First-principles data

Crystal & Symmetry & System & Method & Remark & Result & observed \\
\hline
Cd2BaCs2Te4 & C2/m & (010) slab, 9.4-Å-thick slab & PET-OMat-S (machine-learned potential) & - & surface energy γ 0.28 J/m² & - \\
Ir4CuGa3 & I4/mmm & (100) surface, 10.6 Å film & DFT-r2SCAN & - & average nearest-neighbor distance ⟨d_NN⟩ 2.546 Å; film thickness measured between the outermost atomic centers 8.869 Å; minimum atomic pair distance r_min 2.491 Å & - \\
MoPd2Ge3 & Pmc21 & neutral Pd-on-Ge antisite (next to 2 Ge, 1 Mo and 5 Pd), 24-atom cell, from the pure elements & r2SCAN+SOC & doubtful: it includes the strain energy of another functional's geometry & energy of formation 1.45 eV & - \\
Sn3In7 & P63mc & lead-on-indium substitution (Pb_In) (6-fold site), site fraction 1/28 & DFT-r2SCAN & - & DOS within ~0.4 eV of E_F 0.460 states/eV per atom & - \\
BaAlP2O8 & P-3m1 & - & MACE-MPA-0 (machine-learned potential) & - & volume per atom 14.2 Å^3/atom & - \\
Fe13Ge3 & Pm-3m & - & DFT-r2SCAN & - & DOS within ~0.4 eV of E_F 0.643 states/eV per atom; degree of spin polarisation around E_F -43.54 %; largest on-site spin moment 2.873 μ_B & - \\
Ni3Co4Pt & Pmm2 & - & DFT-r2SCAN & - & net spin moment 1.26 μB/atom & - \\
Ta5Sn & Cmmm & (010) surface, 20.5 Å film & rev-vdW-DF2 & - & DOS within ~0.2 eV of E_F 0.901 states/eV per atom & - \\
hexagonal gadolinium(III) oxide & P-3m1 & hydrogen-on-oxygen substitution (H_O) (4-fold site), site fraction 1/18 & DFT-HSE06 & - & calculated widest gap in the density of states around E_F 5.029 eV; calculated HOMO-LUMO gap 0.000 eV; net spin magnetic moment per cell 85 μ_B; largest on-site spin moment 6.900 μ_B & undoped Gd2O3 (Ia-3): band gap 5.3 eV (approximate) \\
Rh2AsBi & P21/c & (100) slab, 7.6-Å-thick slab & DFT-HSE06 & doubtful: it includes the strain energy of another functional's geometry & surface energy γ 0.64 J/m² & - \\
Tl2MgSiSe4 & I-42m & (100) slab, 7.9-Å-thick slab & DFT-HSE06 & - & CBM depth below vacuum 4.76 eV & - \\
BaSr4Ca8 & C2/m & (001) surface, 16.4 Å film & MACE-MPA-0 (machine-learned potential) & - & surface energy γ 0.40 J/m² & - \\
GaAuSr4 & P4/mmm & (110) slab, 8.2-Å-thick slab & DFT-r2SCAN & - & surface energy γ 0.51 J/m² & - \\
sodium nickel dioxide (NaNiO2) & P21/c & (110) slab, 11.7-Å-thick slab & DFT-r2SCAN & - & calculated E_gap 0.17 eV & - \\
spinel GeCu2O4 & I41/amd & - & SOGGA & - & largest on-site spin moment 0.545 μ_B & ordered moment 0.89 μB (for Cu, 2 K, neutron powder diffraction) \\
rock-salt magnesium selenide & - & cadmium-on-magnesium substitution (Cd_Mg), site fraction 1/27 & DFT-r2SCAN & - & a-axis lattice constant 5.483 Å; average bond length at the dopant site (6 nearest neighbors) 2.792 Å; per-atom volume change ΔV/V_0 0.536 % & - \\